{"compound": "HfZrTi₂O₈", "space_group": "No. 89", "method": "HSE06", "theoretical energy band gap [eV]": 4.64}
{"compound": "MgZn3O4", "space_group": "Amm2", "system": "+2.25% uniaxial strain along [001]", "method": "HSE06@PBE", "theoretical energy band gap [eV]": 2.95, "lab value": "Mg0.25Zn0.75O (alloy, wurtzite, P63mc): band gap 3.8 eV (film, 300 K, optical absorption)"}
{"compound": "LaPt₃B", "space_group": "No. 191", "system": "-1.6% biaxial strain in the (0001) plane", "method": "r2SCAN+rVV10", "theoretical energy band gap [eV]": 0.00}
{"compound": "GeSi2", "space_group": "I-4m2", "system": "+2% uniaxial strain along [001], other dimensions held", "method": "GW (G0W0@PBE)", "theoretical energy band gap [eV]": 0.97}
{"compound": "HfSnO₄", "space_group": "No. 65", "system": "+0.8% biaxial strain in the (001) plane", "method": "PBE", "theoretical energy band gap [eV]": 2.13}
{"compound": "KBaZrNbO₆", "space_group": "No. 216", "method": "LDA", "theoretical energy band gap [eV]": 2.27}
{"compound": "Na₄ZrCO₆", "space_group": "No. 5", "method": "mBJ", "theoretical energy band gap [eV]": 6.09}
{"compound": "Zn4Ta2O9", "space_group": "P-3c1", "system": "+3% biaxial strain in the (10-10) plane", "method": "GLLB-SC", "theoretical energy band gap [eV]": 5.47}
{"compound": "SnCdGe₂N₄", "space_group": "No. 8", "method": "PBEsol", "theoretical energy band gap [eV]": 0.22}
{"compound": "Sn₂PtS₅Se", "space_group": "No. 8", "system": "+3% biaxial strain in the (100) plane", "method": "GW (G0W0@PBE)", "theoretical energy band gap [eV]": 1.61}
{"compound": "MgLa2O4", "space_group": "I4/mmm", "method": "r2SCAN+rVV10", "theoretical energy band gap [eV]": 2.81}
{"compound": "CoPdSi₂", "space_group": "No. 4", "method": "PBE", "theoretical energy band gap [eV]": 0.00}